Q: What does DFT-r2SCAN give for a neutral Hf vacancy in HfPtNi4 (space group F-43m) (24-atom cell, from the pure elements)?
A: The formation enthalpy is 6.20 eV.

Q: What does r2SCAN+SOC give for a (100)-oriented surface of Cu<sub>2</sub>CdSiS<sub>4</sub> (space group I-42m) (8.1 Å film)?
A: The calculated energy band gap is 0.37 eV.
Experimentally, bulk Cu2CdSiS4 (orthorhombic, Pmn21) has a band gap of 2.45 eV.

Task: estimate the optB88-vdW result for T′-phase La<sub>2</sub>CuO<sub>4</sub>.
Answer: D(E) averaged from about 0.4 eV below to about 0.4 eV above E<sub>F</sub> 0.352 states/eV per atom

Q: What does DFT (LDA) give for Fe4Ir4Mn4AlGa3 (space group P-43m) (remark: doubtful)?
A: The ΔH<sub>f</sub> is -0.13 eV/atom.

Task: estimate the DFT (LDA) result for the (11-20) surface of Ti4NiGaN2 (space group P-6m2) (5.9 Å film) (remark: doubtful: it includes the strain energy of another functional's geometry).
Answer: γ<sub>surf</sub> 2.35 J m-2

Q: What does MACE-MPA-0 (machine-learned potential) give for Sr<sub>2</sub>Pd<sub>6</sub>Cu<sub>3</sub>Ag (space group P-6m2)?
A: The cell volume per atom is 18.7 A^3/atom.

Q: What does DFT-r2SCAN give for Y<sub>3</sub>Pd<sub>2</sub>Si<sub>3</sub> (space group P2<sub>1</sub>/m)?
A: The D(E) averaged from about 0.4 eV below to about 0.4 eV above E<sub>F</sub> is 0.379 states/eV per atom.

Q: What does DFT-HSE06 give for Zr6N6TeS2 (space group P-31m)?
A: The cell volume per atom is 15.2 A^3/atom.

Task: estimate the DFT-HSE06 result for Cd<sub>7</sub>HgSe<sub>7</sub>Te (space group P3m1).
Answer: calculated widest band gap in the vicinity of the Fermi level 0.662 eV and calculated energy gap between occupied and unoccupied states 0.662 eV

Task: estimate the DFT-PBEsol result for Y substituting for Nb (6-fold site) in Nb3B2 (space group P4/mbm) (1 in 18).
Answer: substitution energy E<sub>sub</sub> 2.34 eV

Q: What does PET-OMAD-S (machine-learned potential) give for a neutral Sc antisite on the Nb site (Sc<sub>Nb</sub>) in ScNbSi (space group I4/mmm) (30-atom cell, from the pure elements)?
A: The formation enthalpy is 0.22 eV.

Task: estimate the DFT-HSE06 result for a (100)-oriented surface of Mg<sub>2</sub>CdZn<sub>2</sub>Se<sub>5</sub> (space group I-4m2) (8.2 Å film).
Answer: calculated energy band gap 2.81 eV

Task: estimate the DFT-PBEsol result for Ba<sub>2</sub>PtGa (space group R3m).
Answer: elastic modulus C<sub>33</sub> 15.75 GPa, elastic modulus C<sub>44</sub> 2.96 GPa, Poisson's ratio (Voigt–Reuss–Hill average) 0.335, longitudinal sound speed in the polycrystalline material 2.089 km/s, transverse elastic wave velocity in the polycrystal 1.040 km/s and elastic Debye temperature θ<sub>D</sub> 104.7 K

Task: estimate the HISS result for the (110) surface of ScHfZn2 (space group Fm-3m) (9.3 Å film) (remark: doubtful: it includes the strain energy of another functional's geometry).
Answer: γ<sub>surf</sub> 1.71 J m-2

Q: What does DFT-r2SCAN give for Fe on the Ir site (Fe<sub>Ir</sub>) in IrPt<sub>2</sub> (space group P-3m1) (1 in 9)?
A: The D(E) averaged from about 0.4 eV below to about 0.4 eV above E<sub>F</sub> is 1.225 states/eV per atom, the near-E<sub>F</sub> spin polarization is 2.11 %, the total spin moment per cell is 5.819 μ_B and the maximum local spin moment is 3.497 μ_B.

Q: What does DFT-r2SCAN give for a (11-20)-oriented surface of YHfPt<sub>4</sub>Ga<sub>2</sub> (space group P-6m2) (10.7 Å film)?
A: The γ<sub>surf</sub> is 1.63 J m-2.

Q: What does M08-SO give for a neutral Co interstitial (Co<sub>i</sub>) in 4H-SiC (72-atom cell) (remark: doubtful)?
A: The calculated widest band gap in the vicinity of the Fermi level is 4.497 eV and the calculated energy gap between occupied and unoccupied states is 4.497 eV.
In experiments on undoped SiC (4H, P63mc), the band gap is 3.2 eV (scanning tunnelling spectroscopy).

Q: What does rVV10 give for SbSeO (space group C2)?
A: The ΔH<sub>f</sub> is -0.78 eV/atom.

Task: estimate the r2SCAN+D3(BJ)-ATM result for the (11-20) surface of AlGeO3 (space group P-31m) (9.7 Å film).
Answer: calculated energy band gap 2.85 eV

Q: What does PET-OMat-S (machine-learned potential) give for a neutral Cu antisite on the Rh site (Cu<sub>Rh</sub>) in IrRhCuSi (space group F-43m) (32-atom cell, from the pure elements)?
A: The formation enthalpy is 0.89 eV.

Task: estimate the DFT-r2SCAN result for SrZnO2 (space group P3121).
Answer: B<sub>0</sub> 103 GPa

Task: estimate the DFT-PBEsol result for BaRuZnP (space group P4/nmm).
Answer: cell volume per atom 23.1 A^3/atom

Task: estimate the DFT-HSE06 result for a (001) surface slab of Mg<sub>2</sub>YNi (about 12 Å thick (on the ordered crystal's own axes), with Zn for the outermost Mg).
Answer: calculated energy band gap 0.00 eV

Q: What does DD-r2SCANH give for Ga<sub>5</sub>AlN<sub>6</sub> (space group C222)?
A: The calculated widest band gap in the vicinity of the Fermi level is 3.989 eV and the calculated energy gap between occupied and unoccupied states is 3.989 eV.